First-principles data

AgCa$_2$Ga$_7$ (P$\bar{4}$m2, tetragonal) by r2SCAN => cell volume per atom 19.8 A^3/atom
GeHg$_2$Se$_4$ (I$\bar{4}$, tetragonal) by r²SCANh => cell volume per atom 27.1 A^3/atom; vs measured: volume = 25.93 Å³/atom (diffraction)
AgGaHg$_2$Se$_4$ (I$\bar{4}$2m, tetragonal) by r²SCAN+rVV10 => cell volume per atom 26.7 A^3/atom
LuO$_6$Pa$_2$ (Immm, orthorhombic) by r2SCAN => cell volume per atom 13.0 A^3/atom
Ag$_3$BiTe$_4$ (P$\bar{1}$, triclinic) by r²SCAN+rVV10 => cell volume per atom 27.3 A^3/atom
BiInTe$_2$ (R$\bar{3}$m, rhombohedral) by r²SCAN+rVV10 => cell volume per atom 33.0 A^3/atom
AgCuGaInTe$_4$ (I$\bar{4}$, tetragonal) by r2SCAN => cell volume per atom 30.5 A^3/atom
Au$_2$HfZn (Fm$\bar{3}$m, cubic) by r2SCAN => cell volume per atom 17.5 A^3/atom